DFT results

Calculations on the silver calcium iodide Ag2CaI4 (C2/m, monoclinic) with r2SCAN yield an atomic volume of 37.8 Å3/atom. With SevenNet-0 (machine-learned potential), we obtain for ZnGeF6 (P-31c) an atomic volume of 12.5 Å3/atom. With r2SCAN, we obtain for Al3Mo13 intermetallic (Amm2, orthorhombic) an atomic volume of 15.5 Å3/atom. With HSE06, we obtain for hexagonal ZnTe (P6_3mc, hexagonal) (uniaxial strain ∥ [11-20]: -1%) an atomic volume of 28.9 Å3/atom. Experimentally, unstrained ZnTe (P63mc) has a volume of 27.59 Å³/atom (diffraction). Calculations on C3H8ClNO4 (P21/c) with HSE06+D3 yield an atomic volume of 9.1 Å3/atom. Experiment gives it a volume of 9.71 Å³/atom (293 K, diffraction). Calculations on Sc2ZnCoGa4 (Amm2) with MACE-MPA-0 (machine-learned potential) yield an atomic volume of 16.1 Å3/atom. Calculations on Mn2SiGe (P21) with r2SCAN yield an atomic volume of 12.6 Å3/atom. Calculations on AgCd2GaS4 (Pmn21) (-1.5% biaxial strain in the (001) plane) with r2SCAN yield an atomic volume of 23.1 Å3/atom. In the lab, unstrained AgCd2GaS4 (Pmn21) shows a volume of 23.30 Å³/atom (293 K, diffraction). Calculations on Li5AsO5 (C2/m, monoclinic) with r2SCAN yield an atomic volume of 8.6 Å3/atom. Calculations on SiS2 (P4_2/nmc, tetragonal) with MACE-MPA-0+D3(BJ) (machine-learned potential) yield an atomic volume of 20.4 Å3/atom. In experiments on SiS2 (I-42d), the volume is 21.34 Å³/atom (diffraction). With PBEsol, we obtain for Hg2Sn2AsSb3 (P1, triclinic) an atomic volume of 32.8 Å3/atom. Calculations on the silver aluminum telluride AgAlTe2 (I-42d, tetragonal) (3 GPa) with PBEsol yield an atomic volume of 28.5 Å3/atom. Measurements on AgAlTe2 (I-42d) at ambient pressure find a volume of 29.31 Å³/atom (diffraction). With r2SCAN, we obtain for Sn4Ge4SeSTe6 (Pm, monoclinic) ((001) in-plane biaxial strain of +2%) an atomic volume of 28.5 Å3/atom. Calculations on the tantalum tin selenide TaSn3Se8 (P3m1, trigonal) with rev-vdW-DF2 yield an atomic volume of 25.5 Å3/atom. Calculations on purple gold (AuAl2) (uniaxial strain ∥ [110]: -1%) with MACE-MPA-0 (machine-learned potential) yield an atomic volume of 18.5 Å3/atom. Experiment gives unstrained AuAl2 (Fm-3m) a volume of 18.00 Å³/atom (diffraction). Calculations on the nickel silicide NiSi2 (Fm-3m, cubic) ((001) in-plane biaxial strain of +0.75%) with GFN1-xTB (tight binding) yield an atomic volume of 15.0 Å3/atom. Experimentally, unstrained NiSi2 (Fm-3m) has a volume of 13.17 Å³/atom (diffraction). Calculations on BaIr2In5 intermetallic (Immm, orthorhombic) with r2SCAN yield an atomic volume of 24.4 Å3/atom. With GFN1-xTB (tight binding), we obtain for the titanium vanadium nitride TiVN2 (R-3m, rhombohedral) (uniaxial strain ∥ [11-20]: +1.2%) an atomic volume of 8.4 Å3/atom. With PBEsol, we obtain for ZnO (R3m) an atomic volume of 11.9 Å3/atom. Experimentally, ZnO (P63mc) has a volume of 11.90 Å³/atom (298 K, diffraction). Calculations on InGeP (R3m, rhombohedral) with r2SCAN yield an atomic volume of 23.2 Å3/atom. With r2SCAN, we obtain for the rubidium copper gold oxide Rb4CuAu3O8 (Cm, monoclinic) (1.5 GPa) an atomic volume of 19.8 Å3/atom. With r²SCAN+D3(BJ), we obtain for the hafnium titanium platinum sulfide HfTiPtS6 (P3m1, trigonal) an atomic volume of 20.1 Å3/atom. With HSE06+D3, we obtain for LaFCl2 (P63/mmc) an atomic volume of 24.5 Å3/atom. Calculations on LaAgSeSO8 (P3m1) (-1.2% biaxial strain in the (0001) plane) with PET-MAD-S 1.6 (machine-learned potential) yield an atomic volume of 15.6 Å3/atom.